Simulation summary

formula	symmetry	functional	volume per atom [Å^3/atom]	lab value
LaYAl2O6	R32	GGA-PBE	10.8	-
CsNa3O2	C2/m	MACE-MPA-0 (machine-learned potential)	20.8	-
GeSi2N4	Pm	MACE-MPA-0 (machine-learned potential)	11.2	-
SnGe2SiO8	P2	GGA-PBE	9.8	-
Y2Al4InGaN8	C2/m	PET-OMat-S (machine-learned potential)	10.8	-
zinc-blende AlN	-	GGA-PBEsol	10.5	AlN (P63mc): volume 10.43 Å³/atom (diffraction)
MnFe2Ni	P4mm	GGA-PBEsol	11.1	-
RhCuAl4	I422	PET-MAD-S 1.6 (machine-learned potential)	15.1	-
Sr3HfTi2O9	P-3m1	WC	12.4	-
WS3	P4/ncc	rev-vdW-DF2	24.2	-
Sc2GeSiO7	Cm	r²SCAN	12.0	-
SnGe3O8	C2/m	GGA-PBE	10.4	-